Simulation summary

compound & symmetry & case & method & remark & result & experiment \\
\hline
In2TeSe & R3m & - & PBE+D3(BJ) & without LO-TO splitting & highest phonon wavenumber at q = 0 (without LO–TO splitting) 209 cm^-1 & - \\
LaCuS2 & P21/c, monoclinic & -2% uniaxial deformation along [010] & DFT (PBE) & - & calculated band gap E_g 1.39 eV & - \\
Ti3Co3Ge2Si & P-6, hexagonal & - & SevenNet-l3i5 (machine-learned potential) & - & lowest Γ-point phonon frequency excluding acoustic modes (imaginary reported as negative) 87.95 cm^-1 & - \\
ZrPtS2Se2 & - & 2D sheet, strained +0.75% along both in-plane axes & r2SCAN meta-GGA & - & effective mass of electrons 0.39 m_e & - \\
BiNbO4 & I-4m2, tetragonal & under an applied pressure of 10 GPa & SevenNet-l3i5 (machine-learned potential) & - & average volume per atom 15.3 Å3/atom & BiNbO4 (P-1) at ambient pressure: volume = 13.55 Å³/atom (diffraction) \\
ordered Hf0.4Zr0.6N & R-3m, rhombohedral & biaxial ε_∥ = +1.5%, (0001) plane & DFT (PBE) & - & average volume per atom 12.2 Å3/atom & - \\
SnSSe & P3m1, trigonal & - & PBE0@PBE & - & calculated band gap E_g 1.77 eV & SnSSe (alloy, P-3m1): band gap = 1.59 eV (nanostructure, diffuse reflectance) \\
BN & Fmm2, orthorhombic & biaxial ε_∥ = -3.6%, (010) plane & rev-vdW-DF2 & - & strain energy 86.33 meV per atom; half-trace of the in-plane stress tensor (compression negative) -46.51 GPa & - \\
BiSb3Te6 & - & 2D sheet & DFT (PBE) & - & ΔH_f -0.14 eV/atom & - \\
SrO2 & I4/mmm & - & r2SCAN meta-GGA & - & a-axis lattice constant 3.538 angstrom; unit-cell edge length c 6.674 angstrom; crystal density 4.755 g/cm^3; ⟨d_NN⟩ 1.857 angstrom & a = 3.568, c = 6.616 Å (tetragonal), density = 4.71 g/cm³ (tetragonal, X-ray density) \\
beta-Sn & I41/amd & -3% biaxial strain in the (001) plane & DFT (PBE) & - & average DOS within approximately ±0.2 eV of the Fermi level 0.466 states/eV per atom; average band velocity magnitude at E_F 12.35 10⁵ m/s; strain energy 17.67 meV per atom; half-trace of the in-plane stress tensor (compression negative) -3.656 GPa & - \\
SnC9Si6 & P3m1, trigonal & - & PET-MAD-S 1.6 (machine-learned potential) & - & lowest Γ-point phonon frequency excluding acoustic modes (imaginary reported as negative) 51.88 cm^-1 & - \\
R8 Ge & - & under an applied pressure of 2.5 GPa & DFT-LDA & - & average volume per atom 19.2 Å3/atom & Ge (Fd-3m) at ambient pressure: volume = 22.63 Å³/atom (298 K, diffraction) \\
KFeZr2O6 & Amm2, orthorhombic & - & DFT (PBEsol) & not the ground state & average volume per atom 14.0 Å3/atom & - \\
CaMn2SbBi & P3m1, trigonal & -1.6% uniaxial deformation along [11-20] & DFT-LDA & - & total magnetic moment per atom 0.00 μB per atom & - \\
rock-salt TlBr & Fm-3m, cubic & +1.2% uniaxial deformation along [001] & DFT (PBE) & - & calculated band gap E_g 2.32 eV & unstrained TlBr (CsCl type, Pm-3m): band gap = 2.68 eV \\
Ba2ScNbO6 & P4/mmm & +0.5% uniaxial strain along [110] & r2SCAN meta-GGA & - & average volume per atom 14.1 Å3/atom & - \\
Li4CdGeO4 & C2/m, monoclinic & - & DFT (PBEsol) & - & average volume per atom 10.7 Å3/atom & - \\
Bi4O4SeTe & C2/m, monoclinic & - & DFT (PBE) & without LO-TO splitting & highest phonon wavenumber at q = 0 (without LO–TO splitting) 400 cm^-1 & - \\
RuCo & C2/m & - & DFT (PBEsol) & - & average DOS within approximately ±0.2 eV of the Fermi level 1.289 states/eV per atom; average band velocity magnitude at E_F 3.090 10⁵ m/s; spin polarisation in the vicinity of the Fermi level 8.74 %; largest single-site spin moment (m_max) 0.970 Bohr magnetons & - \\
hexagonal Li3P & P63/mmc, hexagonal & - & MACE-MPA-0 (machine-learned potential) & - & average volume per atom 14.8 Å3/atom & volume = 14.63 Å³/atom (167 K, diffraction) \\
Cr2OTeBr2 & Pmm2, orthorhombic & - & DFT (PBEsol) & - & total magnetic moment per atom 1.09 μB per atom & - \\
Ti2VS4Se2 & P3m1, trigonal & biaxial ε_∥ = -3%, (0001) plane & PBE+D3(BJ) & - & a-axis lattice constant 3.247 angstrom; unit-cell edge length c 17.34 angstrom; crystal density 4.540 g/cm^3; ⟨d_NN⟩ 2.398 angstrom; minimum first-shell coordination distance d_min of V 2.355 angstrom; longest V–neighbour distance in the first coordination sphere 2.358 angstrom & - \\
ThCr2B6 & Immm, orthorhombic & -3% strain along the [001] axis, no transverse cell relaxation & DFT (PBEsol) & - & average DOS within approximately ±0.2 eV of the Fermi level 0.341 states/eV per atom; strain energy 15.91 meV per atom; uniaxial stress (tension positive) -18.92 GPa & - \\
FeCo2 & P-3m1, trigonal & - & PW91 & - & total magnetic moment per atom 1.85 μB per atom & - \\
Ag2ZnSnO4 & P-3m1, trigonal & - & DFT (PBE) & - & average volume per atom 14.8 Å3/atom & - \\
ordered HfS0.5Se1.5 & P3m1, trigonal & - & rev-vdW-DF2 & - & incompressibility 39 GPa & - \\
hexagonal MoTe2 & - & (0001) plane strained biaxially by +4.5%, remaining dimensions unchanged & rev-vdW-DF2 & - & calculated minimum direct band gap 0.750 eV & unstrained MoTe2 (P63/mmc): smallest direct gap = 1.03 eV (room-temperature photoluminescence) \\
Sr2TiTaO6 & P4/mmm, tetragonal & - & PBE+rVV10L & - & average DOS within approximately ±0.2 eV of the Fermi level 0.221 states/eV per atom & - \\
TiSnS4 & P2/m, monoclinic & keeping the ZrSnS4 lattice & PBE+D3(BJ) & without LO-TO splitting & highest phonon wavenumber at q = 0 (without LO–TO splitting) 321 cm^-1 & - \\
CdZnSeTe & P3m1 & - & DFT (PBE) & - & average volume per atom 29.6 Å3/atom & - \\
InTe & P-6m2, hexagonal & - & DFT (PBE) & doubtful: it includes the strain energy of another functional's geometry & ΔH_f -0.33 eV/atom & InTe (I4/mcm): formation enthalpy = -71.2 kJ/mol, or -0.369 eV/atom (298.15 K, direct synthesis in a calorimetric bomb) \\